DFT results

B3Ti2 (Cmcm, orthorhombic) was studied in r²SCAN, where its bulk modulus equals 240 GPa.
Within r²SCAN, BiNb5 (Cmmm, orthorhombic) is found to have a bulk modulus of 165 GPa.
Cu3Mg(OH)6Cl2 (R-3m) was studied in r2SCAN+U, where its bulk modulus equals 72 GPa.
Ca2CuIn3 (P3m1, trigonal) was studied in r²SCAN, where its bulk modulus equals 46 GPa.
ScRu4Sn3 (I4/mmm) was studied in r²SCAN, where its bulk modulus equals 193 GPa.
Hg2Li (I4/mmm, tetragonal) was studied in r²SCAN, where its bulk modulus equals 35 GPa.
Al2(C8H22N2)(PO4)2F2 (P-1, triclinic) was studied in r2SCAN+D4, where its bulk modulus equals 16 GPa.
BaPdSi (P2_13, cubic) was studied in GGA-PBEsol, where its bulk modulus equals 70 GPa.
ordered W0.75Mo0.25 (Fm-3m, cubic) was studied in r²SCAN, where its bulk modulus equals 309 GPa.
Within r2SCAN+rVV10, S2SnTa (P6_3/mmc, hexagonal) is found to have a bulk modulus of 84 GPa.
AgAl2CuTe4 (I-4, tetragonal) was studied in r2SCAN+rVV10, where its bulk modulus equals 54 GPa.
Within r²SCAN, rhombohedral Sb2Te3 (R-3m, rhombohedral) is found to have a bulk modulus of 22 GPa. Measurements on it find a bulk modulus of 36.1 GPa (alpha, rhombohedral, powder, equation of state from earlier experiments).
Al4HfNi2Zn (I4/mmm, tetragonal) was studied in r²SCAN, where its bulk modulus equals 133 GPa.
stannite CdCu2S4Sn was studied in r2SCAN+rVV10, where its bulk modulus equals 75 GPa.
Within r2SCAN+rVV10, OSSb2Se (C2/m, monoclinic) is found to have a bulk modulus of 30 GPa.
CuSb3Ti5 (P6_3/mcm, hexagonal) was studied in r²SCAN, where its bulk modulus equals 129 GPa.
InLa3O6 (Cmc2_1, orthorhombic) was studied in r²SCAN, where its bulk modulus equals 119 GPa.
C4Ta2Ti3 (P-3m1, trigonal) was studied in r²SCAN, where its bulk modulus equals 260 GPa.
LuO4Y (Cm, monoclinic) was studied in r2SCAN+rVV10, where its bulk modulus equals 169 GPa.
Within r2SCAN+rVV10, CdCuGaS3 (Cm, monoclinic) is found to have a bulk modulus of 78 GPa.
Within r2SCAN+U, RbTeTl (Pnma, orthorhombic) is found to have a bulk modulus of 15 GPa.
Sr4BiNTe (I4mm) was studied in r2SCAN+rVV10, where its bulk modulus equals 42 GPa.
As2Si (Pnma, orthorhombic) was studied in r2SCAN+D4, where its bulk modulus equals 29 GPa.
Mg2O3Y (Immm, orthorhombic) was studied in r²SCAN, where its bulk modulus equals 142 GPa.
Within r²SCAN, B4Cs2O9Si (C2, monoclinic) is found to have a bulk modulus of 41 GPa.
Within r2SCAN+rVV10, ordered Ga0.75Al0.25Se (P6_3mc, hexagonal) is found to have a bulk modulus of 32 GPa.
Within r²SCAN, Ga8SbAs7 (F-43m) is found to have a bulk modulus of 69 GPa.
Fe6Ga6Zr (Immm, orthorhombic) was studied in r²SCAN, where its bulk modulus equals 135 GPa.
Co8Fe4Ga3Ge (Pm-3m, cubic) was studied in r²SCAN, where its bulk modulus equals 208 GPa.
Within r²SCAN, Ru2Tb5Te2 (Cmcm, orthorhombic) is found to have a bulk modulus of 62 GPa.
CsNdTe3Zn (Cmcm, orthorhombic) was studied in r2SCAN+rVV10, where its bulk modulus equals 21 GPa.
Within r²SCAN, AuNa2 (I4/mcm, tetragonal) is found to have a bulk modulus of 27 GPa.